Ba$_4$CdZnP$_4$ (Cm)
functional: r²SCAN+rVV10
heat of formation: -1.1 eV/atom

VReCo$_2$Si$_2$ (Imm2)
functional: DFT-r2SCAN
bulk modulus K: 287 GPa

NaPF$_6$ (R$\bar{3}$)
functional: DFT-r2SCAN
average volume per atom: 13 Å³ per atom
experiment: NaPF6 (Fm-3m): volume = 13.79 Å³/atom (diffraction)

rhombohedral CaMnCl₆ (R3)
functional: r²SCAN+U
heat of formation: -1.6 eV/atom

Mn2O(AsO4) (C2/c)
functional: r²SCAN+U
maximum spin polarization of the current over all directions: 0.0 %
maximum altermagnetic spin splitting: 0.00 eV
average AM spin splitting: 0.000 eV
E(lowest non-altermagnetic order) − E(lowest altermagnetic order): -9.5 meV per magnetic atom

Hg$_3$ZnBr$_4$ (P$\bar{1}$)
functional: r²SCAN+D4
magnetization M: 0.0 μB per atom

FrIF (I4/mmm)
functional: r²SCAN+rVV10
magnetization M: 0.0 μB per atom

SrReN3 (R3m)
functional: DFT-HSE06
computed bandgap energy: 1.4 eV

BiCdO$_2$I (I4mm)
functional: DFT-r2SCAN
average volume per atom: 21 Å³ per atom

AgI (P3m1)
functional: DFT-r2SCAN
optical dielectric constant calculated with r2SCAN: 5.04
experiment: AgI (phase not stated): electronic permittivity = 4.9

LiAuO$_2$ (C2/m)
functional: DFT-r2SCAN
density: 8.69 g/cm^3
E$_{hull}$ (compound itself excluded from the hull): 86 meV atom⁻¹
E$_{coh}$: 3.61 eV/atom

Cs$_2$TlYI$_6$ (Fm$\bar{3}$m)
functional: an optimally tuned hybrid (PBE-based, with a spin-orbit correction)
computed band gap indirectness (E$_{dir}$ − E$_g$) from the optimally tuned hybrid: 0.00 eV

NaAgZr2F11 (C2/m)
functional: DFT-r2SCAN
computed E$_g$^dir: 1.11 eV

MoO3 (Pm-3m)
functional: r²SCAN+U
bulk modulus K: 232 GPa

Ba$_3$VO$_5$ (I4/mcm)
functional: DFT-PBE
density: 5.63 g/cm^3
E$_{hull}$ (compound itself excluded from the hull): 13 meV atom⁻¹
E$_{coh}$: 5.63 eV/atom
density of states at the Fermi level: 0.71 per eV per atom

Sr$_2$PdGe$_2$O$_7$ (C2/c), compare: mixture
functional: PBE against the same mixture
ΔE$_{PBE}$ vs. competing-phase mixture: 43 meV atom⁻¹